Simulation summary

Task: estimate the HSE06 hybrid DFT result for CaTiF6 (Fm-3m, No. 225) (biaxially strained by +2% in the (001) plane, cell otherwise fixed).
Answer: mean nearest-neighbor separation 1.925 Å, smallest first-neighbour distance of fluorine 1.871 Å and d_max from F to its first coordination shell 1.880 Å

Task: estimate the rSCAN result for scheelite-type KTcO4 (I41/a, No. 88) ((001) plane strained biaxially by +1.6%).
Answer: average volume per atom 16.9 A^3/atom
In experiments on unstrained KTcO4 (I41/a), the volume is 16.99 Å³/atom (diffraction).

Q: What does DFT (PBEsol) give for Zr3Pd2Cu (Cmmm, No. 65)?
A: The formation energy from the elements is -0.44 eV per atom.

Q: What does SevenNet-l3i5 (machine-learned potential) give for NbRu2 (P63/mmc)?
A: The formation energy from the elements is -0.09 eV per atom.

Q: What does PET-OMat-S (machine-learned potential) give for Cd3Y3AgCuZn (P-6, No. 174)?
A: The average volume per atom is 22.2 A^3/atom.

Q: What does r2SCAN meta-GGA give for Fe6GaSn (P-6m2, No. 187) (using the Fe6GaGe cell parameters)?
A: The density of electronic states g(E) within roughly 0.2 eV on either side of the Fermi level is 0.542 states/eV per atom, the spin polarization P close to the Fermi level is -25.57 % and the maximum spin magnetic moment on a single atom is 2.536 μ_B.

Task: estimate the DFT (PBEsol) result for Cu3Co4Ag (Cm).
Answer: density of electronic states g(E) within roughly 0.2 eV on either side of the Fermi level 0.757 states/eV per atom, spin polarization P close to the Fermi level -53.61 % and maximum spin magnetic moment on a single atom 1.656 μ_B

Task: estimate the r2SCAN meta-GGA result for Ti2TaMoNi2 (P4mm, No. 99).
Answer: density of electronic states g(E) within roughly 0.2 eV on either side of the Fermi level 0.937 states/eV per atom, elastic constant C11 228.9 GPa, elastic constant C12 153.7 GPa, elastic constant C13 132.9 GPa, elastic constant C33 301.8 GPa and elastic constant C44 -31.40 GPa

Task: estimate the MACE-MPA-0 (machine-learned potential) result for Pt2Co2GeSi3 (Pm, No. 6).
Answer: wavenumber of the lowest-lying optical phonon at the Brillouin zone centre (negative if imaginary) 67.24 1/cm

Q: What does EAM (force field) give for gamma-TiAl (P4/mmm) (+2.25% uniaxial strain along [110])?
A: The wavenumber of the lowest-lying optical phonon at the Brillouin zone centre (negative if imaginary) is 144.1 1/cm.

Q: What does DFT-LDA give for Ir3Co (I4/mmm) (+2% uniaxial strain along [001]) (remark: doubtful)?
A: The E_strain is 7.430 meV atom⁻¹ and the uniaxial tensile stress (negative in compression) is 9.108 GPa.

Q: What does SevenNet-0 (machine-learned potential) give for MoCo2Pt (P4/mmm, No. 123)?
A: The elastic constant C44 is 64.29 GPa, the VRH Poisson's ratio is 0.381, the aggregate compressional wave velocity VP is 4.900 km s⁻¹, the aggregate shear-wave velocity VS is 2.145 km s⁻¹ and the θD from elastic constants is 307.4 K.

Q: What does TASK give for ScSeF (P63mc, No. 186)?
A: The calculated bandgap is 2.53 eV.

Q: What does PBEsol+DMFT give for LaMnGe (P4/nmm, No. 129) (under uniaxial strain of +2% in the [001] direction, other dimensions fixed)?
A: The largest long-lived d-shell local moment in the paramagnetic state is 2.555 μ_B and the maximum instantaneous local moment of a d shell is 3.013 μ_B.

Task: estimate the r2SCAN meta-GGA result for MgHg2Be2Te5 (Imm2, No. 44).
Answer: average volume per atom 29.7 A^3/atom

Task: estimate the DFT-LDA result for FeAlSi2 (Cmcm, No. 63).
Answer: density of electronic states g(E) within roughly 0.2 eV on either side of the Fermi level 0.368 states/eV per atom